DFT results

monoclinic CsRbPbZn2S4 (Cm, monoclinic) by PBEsol → B0 30 GPa
trigonal CaMoAsO6 (P312, trigonal) by MGGAC → maximum site-projected spin moment 0.821 μ_B
cubic MnPb (P213, cubic) by PBEsol (remark: without LO-TO splitting) → maximum zone-center phonon frequency (no LO-TO splitting) 172 1/cm
rhombohedral HgGa4P4Te (R3m, rhombohedral) by HSE06 → formation energy -0.4 eV per atom
NiAs-type BaO (P63/mmc), -3% biaxial strain in the (11-20) plane by GLLB-SC → calculated lowest direct bandgap 5.208 eV; vs lab value: unstrained BaO (NaCl type, Fm-3m): smallest direct gap = 3.98 eV (single crystal, 2 K, direct gap at X point)
trigonal HfMo4Se9Te (P3m1, trigonal) by r²SCAN+rVV10 (remark: doubtful: two programs disagree under rVV10) → lattice parameter c 31.88 angstrom
hexagonal YPd2Al (P63/mmc, hexagonal), +3.38% shear strain between [11-20] and [1-100] by PET-OMAD-S (machine-learned potential) → strain energy per atom 2.493 meV atom⁻¹, shearing stress (τ) 1.297 GPa
trigonal Ba3SrNb2O9 (P-3m1, trigonal), +3% uniaxial strain along [11-20] by GW (G0W0 from HSE06) → calculated bandgap energy 4.9 eV
Y2WN4 (Fddd) by DSH → calculated bandgap energy 2.6 eV
monoclinic Sr2La2Ag2Se3S3 (Cm, monoclinic) by PBEsol → reciprocal of the direction-averaged inverse hole effective mass 0.473 mₑ, G_Hill 23.23 GPa, Young's modulus (Voigt–Reuss–Hill average) 60.40 GPa, maximum phonon frequency at Γ (simulation cell) 289.3 1/cm, ΔH_mix relative to SrLaAgSe3 (C2/m) and SrLaAgS3 (C2/m) 18.73 meV atom⁻¹, Poisson's ratio (Voigt–Reuss–Hill average) 0.300
trigonal TaTi3C2N2 (P3m1, trigonal) by PET-OMAD-S (machine-learned potential) → G_Hill 153.5 GPa, Young's modulus (Voigt–Reuss–Hill average) 384.8 GPa, elastic stiffness c11 450.2 GPa, elastic stiffness c12 106.5 GPa, elastic stiffness c13 172.0 GPa, elastic stiffness c33 578.3 GPa
hexagonal BaAg2Ga3 (P6/mmm, hexagonal) by LDA → formation energy -0.3 eV per atom
monoclinic CsRb3Pb4Br12 (Pm, monoclinic) by MACE-MPA-0 (machine-learned potential) → polycrystalline shear wave velocity 0.987 km s⁻¹, θD from the mean sound velocity 97.05 K
rhombohedral Hf3ON (R3m, rhombohedral) by r2SCAN → mean atomic volume 14 A^3/atom
monoclinic InAl3P4 (Cm, monoclinic) by r²SCAN+D4 → calculated bandgap energy 1.8 eV
trigonal In2Ga2STe3 (P3m1, trigonal) by BEEF-vdW → calculated lowest direct bandgap 0.413 eV
tetragonal AgIn2PSe2 (I-4m2, tetragonal) by PBEsol → formation energy -0.3 eV per atom
tetragonal SrNbNO2 (P4mm, tetragonal), +4.5% shear strain between [100] and [001] by r2SCAN → calculated lowest direct bandgap 2.381 eV; vs lab value: unstrained SrNbNO2 (perovskite, I4/mcm): band gap = 1.8 eV (powder, UV-vis diffuse reflectance spectroscopy)
cubic Ag7Pt (Fm-3m, cubic) by MS2 → formation energy 0.0 eV per atom
Y2Mn4SnSi3 (Amm2) by optB88-vdW → mean density of states in a window of roughly ±0.2 eV centred on EF 0.663 states/eV per atom, spin polarization P close to the Fermi level -23.30 %, maximum site-projected spin moment 1.901 μ_B
orthorhombic BeHg4STe4 (Imm2, orthorhombic) by HSE06 → calculated bandgap energy 0.2 eV
monoclinic Pb4SnTe5 (C2/m, monoclinic) by GFN1-xTB (tight binding) → G_Hill 52.47 GPa, Young's modulus (Voigt–Reuss–Hill average) 133.7 GPa, Poisson's ratio (Voigt–Reuss–Hill average) 0.274, longitudinal wave velocity of the polycrystalline aggregate 4.308 km s⁻¹, polycrystalline shear wave velocity 2.405 km s⁻¹, θD from the mean sound velocity 259.4 K
Ba2AgAs (R3m) by WC → average electron effective mass 0.32 mₑ
trigonal PdAuIn2 (P-3m1, trigonal), +3% biaxial strain in the (0001) plane, other dimensions held by LDA+SOC → calculated bandgap energy 0.0 eV